Calculated properties

compound  space group  case  method  remark  result  experiment
fayalite (Fe2SiO4)  -  -  PBE+U  -  average volume per atom 11.5 Å³ per atom  volume 10.94 Å³/atom (153 K, diffraction)
cubic Er2CdS4  Fd-3m, #227  -  revTPSS  -  average volume per atom 24.9 Å³ per atom  volume 24.42 Å³/atom (diffraction)
rock-salt NaBr  Fm-3m, #225  -  optB86b-vdW  -  orientation-averaged shear modulus G 13.3 GPa; orientation-averaged Young's modulus 33.2 GPa; ν_iso 0.250; elastic constant C11 48.6 GPa; elastic constant C12 8.8 GPa; elastic constant C13 8.8 GPa  shear modulus 11.4 GPa, Young's modulus 28 GPa (cubic, 293 K, polycrystal average from single-crystal data), Poisson's ratio 0.264 (NaCl structure, polycrystal, 298 K, Voigt-Reuss-Hill average of single-crystal constants, from single-crystal elastic constants), C11 40.37 GPa (single crystal, 298 K), C12 9.7 GPa (rock-salt, single crystal, 293 K)
γ-CuCl  -  -  GGA-PBE  -  E_f -0.40 eV atom⁻¹  formation enthalpy -137.2 kJ/mol, or -0.711 eV/atom (nantokite, 298 K)
orthorhombic La4FeSb2Se10  Pbcm, #57  -  r2SCAN, corrected for spin-orbit coupling  -  E_f -1.49 eV atom⁻¹  -
rhombohedral CoCO3  R-3c, #167  -  RPBE  -  E_f -0.98 eV atom⁻¹  formation enthalpy -172.39 kcal/mol (298 K)
CsCl-type IrAl  -  -  revPBE+D3  -  average volume per atom 13.1 Å³ per atom  -
monoclinic Ba3Ta2Se9  P21/c, #14  -  HSE06+D3  -  E_f -1.48 eV atom⁻¹  -
griceite (LiF)  -  based on the r2SCAN crystal structure  r2SCAN with independent particles and HSE06's gap  -  ε_∞ 1.92  electronic permittivity 1.9 (from n squared)
orthorhombic FeSi2  -  -  B3LYP  -  E_f 0.06 eV atom⁻¹  formation enthalpy -81.6 kJ/mol (298 K)
fluorite CaF2  -  -  PBE+D3  -  P-wave velocity 6.52 km s⁻¹; transverse acoustic velocity 3.55 km s⁻¹; Debye temperature 488 K  longitudinal speed of sound 6.667 km/s (fluorite, 298 K, Hill average of single-crystal constants, pulse ultrasonic), transverse speed of sound 3.659 km/s (fluorite, 298 K, Hill average of single-crystal constants, pulse ultrasonic), Debye temperature 474 K (fluorite, calorimetric)
orthorhombic Cs2HgSe2  Pbam, #55  geometry from r2SCAN plus rVV10 nonlocal correlation  r2SCAN0  -  computed smallest direct gap 3.76 eV  band gap 2.9 eV (powder, diffuse reflectance)
hexagonal TbB2  P6/mmm, #191  -  B3LYP  -  E_f -0.52 eV atom⁻¹  -
lorandite (TlAsS2)  -  -  PBE+D3  D3 may have made this false  average volume per atom 26.9 Å³ per atom  volume 25.73 Å³/atom (diffraction)
spinel ZnCo2O4  -  -  vdW-DF2  -  average volume per atom 10.3 Å³ per atom  -
RbFeMo2O8  P-3m1  -  r2SCAN+rVV10  -  average volume per atom 17.0 Å³ per atom  -
CoB  Pnma  -  BEEF-vdW, with its ensemble's spread  -  E_f -0.34 eV atom⁻¹  -
Sr(NO3)2  Pa-3  -  r2SCANh  -  elastic constant C33 48.1 GPa; elastic constant C44 19.2 GPa; elastic constant C66 19.2 GPa  C44 15.9 GPa (cubic, single crystal, 293 K)
zircon-type YVO4  -  -  HSEsol  -  ω_max(Γ) with LO-TO splitting 1007 cm⁻¹  -
half-Heusler HfPtSn  -  -  revPBE+D3  -  a-axis lattice constant 6.306 Å  a = 6.31 Å (diffraction)
cubic EuTiO3  -  -  BLYP  in its own antiferromagnetic order  magnetic moment per atom 0.00 μB per atom  EuTiO3 (perovskite, slightly tetragonal at low temperature, I4/mcm): saturation moment per atom 1.346 μB (powder, SQUID magnetometry)
monoclinic Ba2V4Te3O18  C2/c, #15  -  vdW-DF3-opt2  -  a-axis lattice constant 19.918 Å; b-axis lattice constant 5.547 Å; c-axis length 14.729 Å; ∠(a, c) 98.97 deg  -
orthorhombic SrGa2S4  Fddd, #70  -  optB88-vdW  -  average volume per atom 23.7 Å³ per atom  -
CsCl-type TlBr  Pm-3m, #221  geometry from r2SCAN plus rVV10 nonlocal correlation  r2SCAN+rVV10 with independent particles and G0W0's gap, at long wavelengths  -  refractive index 2.29; birefringence δ 0.000  refractive index 2.384 (CsCl type, at 650 nm)